1. InAl3P3Sb [Pmm2], -1.5% biaxial strain in the (001) plane: LDA strain energy 3.553 meV/atom, ⟨σ∥⟩ (tension positive) -1.678 GPa
2. Al3P2As [I-4m2, No. 119]: PBEsol atomic volume 21.3 Å³/atom
3. Ir2Mn [Cmmm, No. 65], +1.2% [010] uniaxial strain: PBEsol (remark: without LO-TO splitting) top zone-centre optical mode 241 cm^-1
4. Ga2AlAs3 [I-4m2], on the lattice of Ga2AlP3: GW (G0W0 from r²SCAN) theoretical VBM–CBM gap 1.78 eV
5. Ag2SrBaP2 [P-3m1, No. 164], -2.4% equibiaxial strain in (0001): PBEsol+SOC atomic volume 23.1 Å³/atom
6. SnMgBr6 [R-3, No. 148], +3% equibiaxial strain in (0001): PBEsol (remark: doubtful) total (electronic + ionic) dielectric constant 12.7
7. silver plumbite (Ag2PbO2) [C2/c, No. 15], +2.4% equibiaxial strain in (010): r2SCAN atomic volume 17.9 Å³/atom [lab value: unstrained Ag2PbO2 (C2/c): volume = 17.30 Å³/atom (diffraction)]
8. Sr4SnTe5 [I4/mmm], -0.75% uniaxial strain along [001]: GW (G0W0 from PBE) theoretical VBM–CBM gap 1.23 eV